triclinic AuSeO3 [P-1] / rVV10 / volume per atom: 17 A^3/atom
K4SiCN4 [C2/m] / DFT-r2SCAN / calculated electronic band gap: 1.6 eV
cubic ZnIn3 [Pm-3m] / DFT-r2SCAN / E_form: 0.1 eV atom⁻¹
monoclinic NiNb2 [C2/m] / DFT-r2SCAN / electronic DOS in a window of about ±0.4 eV centered on the Fermi energy: 0.824 states/eV per atom
hexagonal disilver telluride [P63/mmc] / PET-OMAD-S (machine-learned potential) / volume per atom: 24 A^3/atom; vs measured: Ag2Te (P21/c): volume 22.61 Å³/atom (diffraction)
TlIn3H4S4 [P1] / MACE-MPA-0+D3(BJ) (machine-learned potential) (remark: doubtful: it relaxed to a cell whose proportions differ from the given one's by over 8%) / Voigt–Reuss–Hill shear modulus: 7.18 GPa / E_VRH: 18.61 GPa / maximum zone-centre vibrational frequency of the computational cell: 4175 cm^-1 / ν (Hill average): 0.296
tetragonal Sc2MgGeN4 [I-42m] / r²SCAN+D3(BJ) / static dielectric constant κ: 11
monoclinic Cs4H4TeSSe2 [Cm] / DFT-r2SCAN / E_form: -0.8 eV atom⁻¹